Computed values

## Zr3TaN2 [Cmcm]
DFT-r2SCAN results
E_form: -1.26 eV atom⁻¹

## Na3AlTe3 [P21/c]
r²SCAN+rVV10 results
cell volume per atom: 30.6 Å3/atom
lab value: volume = 31.50 Å³/atom (diffraction)

## Mg2MnF6 [P-31m]
r²SCAN+U results
shear modulus μ: 44 GPa
Young's modulus: 113 GPa

## monoclinic Hf₂CuAs [P2₁/m, #11]
DFT-r2SCAN results
shear modulus μ: 88 GPa
Young's modulus: 221 GPa

## karrooite (MgTi₂O₅)
r²SCAN+rVV10 results
bulk modulus: 181 GPa
lab value: bulk modulus = 158 GPa (karrooite (pseudobrookite type), disordered cations, K' fixed at 4, high-pressure X-ray diffraction)

## half-Heusler TiRhSn, neutral V(Ti)
DFT-r2SCAN results
ΔM_tot per vacancy: -2.31 μB

## antifluorite Rb₂O
DFT-r2SCAN results
E_form: -1.06 eV atom⁻¹
lab value: formation enthalpy = -339 kJ/mol (298 K)

## monoclinic Tl₂ZnCl₈ [C2/m, #12]
r²SCAN+rVV10 results
bulk modulus: 18 GPa